First-principles data

crystal	symmetry	functional	remark	heat of formation [eV/atom]	experimental value
ZrBaAs₂O₈	#147	SCAN	doubtful: it includes the strain energy of another functional's geometry	-2.43	-
Al₂GaScO₆	#160	r²SCAN+D3(BJ)	-	-3.06	-
AgBO₂ (silver metaborate)	#122	r²SCAN+D4	-	-1.62	-
PbCa₄TeSe₄	#87	r2SCAN	-	-1.90	-
HfNi	P4/nmm	RPA@r²SCAN	-	-0.27	HfNi (Cmcm): formation enthalpy = -96.7 kJ/mol (by direct synthesis calorimetry)
Al₂SrBa₂As₄	#12	r2SCAN	-	-1.16	-
PbMg₂GeP₄	#82	r2SCAN	-	-0.31	-
MgSnSbBi	#160	HSE06	doubtful: it includes the strain energy of another functional's geometry	-0.05	-
Y6Zn3AlGa2	Immm	r2SCAN	-	-0.53	-
AgTaWMo	Cmm2	PBEsol	-	0.23	-
MgZnSn2As4	Pc	PET-OMat-S (machine-learned potential)	-	-0.24	-
InCdAsS	#160	rSCAN	doubtful: it includes the strain energy of another functional's geometry	-0.58	-
PbCd₂S₂Se	#1	LDA	doubtful: it includes the strain energy of another functional's geometry	-0.51	-
AgCd₃Nb₆	#38	r2SCAN	-	0.09	-
SrBaTe₂	#166	PET-MAD-S 1.6 (machine-learned potential)	-	-2.12	-
YHI₂	#194	optB88-vdW	-	-1.66	-